Simulation summary

crystal & space group & method & result & measured \\
\hline
monoclinic Na4PdU3N8 & C2/m, monoclinic & r²SCAN & me* at 2° from a 3.1 m_e; electron m* (∥ b) 5.2 m_e; electron effective mass at 2° from c* 27 m_e & - \\
Tl3Ce3InS8 & R-3m & r²SCAN+rVV10 & average Bader volume of Tl 31.4 Å3; average Bader volume of Ce 19.6 Å3; average Bader volume of In 15.8 Å3; average Bader volume of S 30.8 Å3 & - \\
orthorhombic Ba2Fe6O11 & Pnnm, orthorhombic & r²SCAN+U & shear modulus 39.4 GPa; Young's modulus (Y) 104 GPa; Poisson's ratio ν 0.32; theoretical density 4.88 g/cc; inverse volume compressibility 97.7 GPa; universal anisotropy index A^U 0.48 & - \\
UFe2P2 & I4/mmm & r²SCAN & shortest Fe–P distance 2.26 Å; shortest U–Fe distance 3.02 Å & - \\
monoclinic Mg3Ag4Al2 & C2/m, monoclinic & r²SCAN & absorption cross section per unit volume of a small sphere in water from 400 to 700 nm 10 μm²/μm³; absorption cross section per unit volume of a small sphere in water from 700 to 1350 nm 4.4 μm²/μm³ & - \\
fcc La & Fm-3m, cubic & r²SCAN & calculated band-gap energy 0.00 eV & band gap = 0 eV (a metal, no gap) \\
Sr3InO & C2/c & r²SCAN+rVV10 & average Bader volume of Sr 24.1 Å3; average Bader volume of In 69.1 Å3; average Bader volume of O 17.8 Å3 & - \\
orthorhombic RbTlAg2Cl4 & I222, orthorhombic & r²SCAN+rVV10 shifted to the HSE06 gap & index of refraction along a at a wavelength of 589 nm 2.02; refractive index for 589 nm light polarised parallel to the b-axis 2.02; refractive index along the c axis at 589 nm 1.95 & - \\
rhombohedral SbSCl9 & R-3m, rhombohedral & r²SCAN + SOC & SO split-off energy 0.073 eV; VB spin splitting 0.00 meV; spin-splitting parameter α of the valence band 0.00 eV Å; spin splitting of the conduction band 0.00 meV; spin-splitting parameter α of the conduction band 0.00 eV Å & - \\
HfZrCSe & P-3m1 & r²SCAN & shortest Hf–C distance 2.32 Å; shortest Zr–C distance 2.33 Å; shortest Hf–Se distance 2.76 Å & - \\
tetragonal La5SbSe4 & I4/mmm, tetragonal & r²SCAN+rVV10 & electronic density of states at the Fermi level N(EF) 0.53 per eV per atom & - \\
tetragonal HfTiAg2Ge4 & P4mm, tetragonal & r²SCAN & plasma energy 3.99 eV; RMS Fermi velocity 5.04 ×10⁵ m/s; figure of merit ρ0λ 16.8 ×10⁻¹⁶ Ω m²; smallest principal plasma frequency 3.42 eV; maximum plasma frequency 4.24 eV; product of resistivity and electron mean free path along the most favourable axis 15.4 ×10⁻¹⁶ Ω m² & - \\
tetragonal Ba2PtAu3Ga4 & P-4m2, tetragonal & r²SCAN & absorption cross section per unit volume of a small sphere in water from 400 to 700 nm 24 μm²/μm³; absorption cross section per unit volume of a small sphere in water from 700 to 1350 nm 4.6 μm²/μm³ & - \\
trigonal Mg2SCl2 & P-3m1, trigonal & r²SCAN+rVV10 & average partial charge on magnesium by Bader partitioning 1.72 e; average partial charge on sulfur by Bader partitioning -1.70 e; average partial charge on chlorine by Bader partitioning -0.87 e & - \\
monoclinic CsRbGeTeS2 & C2/m, monoclinic & r²SCAN+rVV10 & effective electron mass at 9° to the a* axis 0.80 m_e; electron m* (∥ b) 1.9 m_e; electron effective mass in a direction tilted 9 degrees from the c axis 3.7 m_e & - \\
trigonal InGaMo2O8 & P-3m1, trigonal & r²SCAN+U & shear modulus 24.2 GPa; Young's modulus (Y) 61.6 GPa; Poisson's ratio ν 0.27; theoretical density 4.19 g/cc; inverse volume compressibility 35.1 GPa; universal anisotropy index A^U 1.3 & - \\